{"compound": "Nb2AgCl12", "space_group": "P-1", "method": "rVV10", "remark": "doubtful: the average over energy may be far from the value at the Fermi level itself, and can even change the other way", "DOS within ~0.4 eV of EF [states/eV per atom]": 0.236}
{"compound": "LaPdPb", "space_group": "P6_3mc", "method": "r2SCAN", "DOS within ~0.2 eV of EF [states/eV per atom]": 0.578}
{"compound": "Nb5VMo2", "space_group": "C2", "method": "SOGGA", "calculated bandgap energy [eV]": 0.00}
{"compound": "NaLi2Zr3Rh3Sn3", "space_group": "Imm2", "system": "at 12 GPa", "method": "HSE06", "remark": "without LO-TO splitting", "maximum zone-center phonon frequency (no LO-TO splitting) [cm^-1]": 438}
{"compound": "LaY3Sb2Se2", "space_group": "Pm", "method": "vdW-DF2", "DOS within ~0.2 eV of EF [states/eV per atom]": 0.506}
{"compound": "InGaO3", "space_group": "R3c", "method": "r2SCAN", "remark": "without LO-TO splitting", "maximum zone-center phonon frequency (no LO-TO splitting) [cm^-1]": 657}
{"compound": "Hg2Zn3STe4", "space_group": "R3m", "method": "PET-MAD-S 1.6 (machine-learned potential)", "K0 [GPa]": 46}
{"compound": "Cs2Be2Br3Cl3", "space_group": "P1", "method": "r2SCAN", "average high-frequency dielectric constant": 2.599, "n∞ (orientational average)": 1.612}
{"compound": "Au3AgNi2", "space_group": "P4/mmm", "method": "r2SCAN", "DOS within ~0.2 eV of EF [states/eV per atom]": 0.876, "spin polarisation in the vicinity of the Fermi level [%]": -66.74, "largest atomic spin magnetic moment [μ_B]": 0.462}
{"compound": "ScAlTa2O8", "space_group": "P2/m", "method": "PBEsol", "n∞ (orientational average)": 2.243}
{"compound": "TiFe4Au", "space_group": "F-43m", "method": "PBEsol+DMFT", "largest screened d-shell local moment in the paramagnetic phase [μ_B]": 1.533, "maximum instantaneous local moment of a d shell [μ_B]": 2.251, "QP mass enhancement": 3.635}
{"compound": "Cs2AgBr", "space_group": "P4/mmm", "system": "on the lattice of Cs2AgI", "method": "GW (G0W0@r²SCAN)", "calculated lowest direct band-gap energy E_dir [eV]": 3.104}
{"compound": "Ga6P5Sb", "space_group": "P3m1", "method": "revM11", "calculated lowest direct band-gap energy E_dir [eV]": 4.692}
{"compound": "CdSe", "space_group": "R3m", "method": "LDA", "V/N [Å3/atom]": 27.5, "measured": "CdSe (P63mc): volume 28.05 Å³/atom (diffraction)"}
{"compound": "HfTiRuPtSb2", "space_group": "Cc", "method": "PBEsol", "K0 [GPa]": 157}
{"compound": "TiAuIn", "space_group": "F-43m", "system": "+3% biaxial strain in the (001) plane", "method": "PET-OMAD-S+D3(BJ) (machine-learned potential)", "energy relative to the unstrained structure [meV per atom]": 18.00, "avg. in-plane stress (+ = tension) [GPa]": 4.601}
{"compound": "Sc2FePd", "space_group": "P4/mmm", "method": "WC", "DOS within ~0.2 eV of EF [states/eV per atom]": 0.340, "Fermi velocity averaged over the Fermi surface [10⁵ m/s]": 4.621}
{"compound": "KAgMgSeS", "space_group": "P-1", "method": "r2SCAN", "ρ_calc [g/cc]": 3.464, "nearest-neighbor distance averaged over all atoms [Å]": 2.587, "a [Å]": 6.210, "lattice constant b [Å]": 6.255, "lattice constant c [Å]": 7.393, "average nearest-neighbor distance at the 4-coordinate Mg site [Å]": 2.530}
{"compound": "BaAg2Sn2", "space_group": "I4/mmm", "system": "+1.5% biaxial strain in the (100) plane, other dimensions held", "method": "HSE06", "frequency of the lowest Γ-point optical mode (negative values denote imaginary frequencies) [cm^-1]": 24.59}
{"compound": "AgInGa4S4Se4", "space_group": "P-42m", "system": "+1.5% shear strain between [110] and [001]", "method": "PET-OMAD-S (machine-learned potential)", "energy relative to the unstrained structure [meV per atom]": 0.322, "σ_shear [GPa]": 0.311}
{"compound": "MgGa2GeN4", "space_group": "I-42m", "method": "PET-OMat-S (machine-learned potential)", "heat of formation [eV per atom]": -0.55}
{"compound": "Ag3SbTe3", "space_group": "R3c", "method": "PBEsol", "C33 [GPa]": 56.71, "C44 [GPa]": 14.20, "ν (Hill average)": 0.354, "aggregate compressional wave velocity VP [km s⁻¹]": 2.853, "transverse elastic wave velocity in the polycrystal [km s⁻¹]": 1.355, "θD^el [K]": 150.9}
{"compound": "Au2ZnSiS2Te2", "space_group": "C2", "method": "B3LYP", "V/N [Å3/atom]": 28.6}
{"compound": "Y2Ga2AlN5", "space_group": "R-3m", "method": "LDA", "conduction-band effective mass [m₀]": 0.32}
{"compound": "LuNbAl4", "space_group": "F-43m", "method": "HSE06", "Hill-averaged shear modulus GH [GPa]": 92.12, "polycrystalline Young's modulus (Hill) [GPa]": 218.7, "C11 [GPa]": 247.4, "C12 [GPa]": 50.82, "C44 [GPa]": 88.22, "ν (Hill average)": 0.187}
{"compound": "ZrAg2Ga", "space_group": "I4/mmm", "method": "PBEsol", "V/N [Å3/atom]": 17.6}
{"compound": "Ba5Au2O8", "space_group": "I4/mmm", "method": "PBEsol", "C13 [GPa]": 45.39, "C33 [GPa]": 159.5, "C44 [GPa]": 30.90, "ν (Hill average)": 0.329}
{"compound": "Sr3AsBr3", "space_group": "Pm-3m", "system": "on the lattice of Sr3SbBr3", "method": "SG4", "frequency of the lowest Γ-point optical mode (negative values denote imaginary frequencies) [cm^-1]": 36.60}
{"compound": "CuZn3Te4", "space_group": "P-43m", "system": "-2% biaxial strain in the (110) plane", "method": "HSE06", "calculated bandgap energy [eV]": 0.00}
{"compound": "Ge5S3Se2", "space_group": "C2/m", "method": "r2SCAN", "V/N [Å3/atom]": 20.7}
{"compound": "CuGaSi2O6", "space_group": "R32", "method": "PBEsol", "frequency of the lowest Γ-point optical mode (negative values denote imaginary frequencies) [cm^-1]": -167.7}
{"compound": "LiHg2TlSe2S2", "space_group": "C2", "method": "PBEsol", "heat of formation [eV per atom]": -0.41}